Formula, Space group, Theory, Computed electronic band gap [eV], measured
Pd4TaTi, No. 123, r²SCAN, 0.00, -
AlZnON, No. 26, GW (G₀W₀@r2SCAN), 4.03, -
Yb4OCl6, No. 186, HSE, 3.02, -
BiIn3S6, P21/m, HSE, 2.34, -
PbCr3S5, C2/m, HSE, 0.00, -
VHf3P4, No. 156, r²SCAN, 0.00, -
Bi2Au2SrBa, No. 164, HSE, 0.00, -
FeMg3Cl8, No. 12, HSE, 3.90, -
Pd2IrLa6, No. 14, r²SCAN, 0.00, -
Ba2LaCo2TaO8, P2/m, HSE, 1.56, -
Mg3Ca2Sr, No. 123, r²SCAN, 0.00, -
Sr10N5BrCl4, R-3m, HSE, 2.93, -
CdSbCl, No. 46, HSE, 0.73, -
Hf3Ca2O8, No. 12, HSE, 5.82, -
Ga5AuMg6, No. 65, r²SCAN, 0.00, -
InAsF6, No. 148, HSE, 4.78, -
PdNa2O2, No. 36, HSE, 3.38, -
Co2S3, No. 163, HSE, 0.00, -
Ga3Sr3Ge2SbO14, No. 150, HSE, 5.05, -
IrTl2K2O6, No. 12, HSE, 0.00, -
Cr2EuRbO8, No. 12, HSE, 3.35, -
TaRb2Br5Cl, No. 107, HSE, 1.36, -
Ti5Rh3, Im-3m, r²SCAN, 0.00, -
RbScO2, R-3m, HSE, 4.92, -
BaPdO2, P4/mmm, HSE, 0.00, -
Na6O5PI, No. 216, r²SCAN, 3.13, -
AmSr2O4, No. 55, HSE, 2.80, -
GaAu6Mg2, No. 136, r²SCAN, 0.00, -
UCrO4, No. 60, HSE, 3.32, -
Rb3NaAu2As2, Pm, r2SCAN+rVV10, 1.05, -
Zn3Mg2SeS4, No. 119, HSE, 3.53, -
CuAu-ordered GaAs0.5P0.5, -, HSE, 1.89, "GaAs0.5P0.5 (alloy, F-43m): band gap 2.0 eV (300 K)"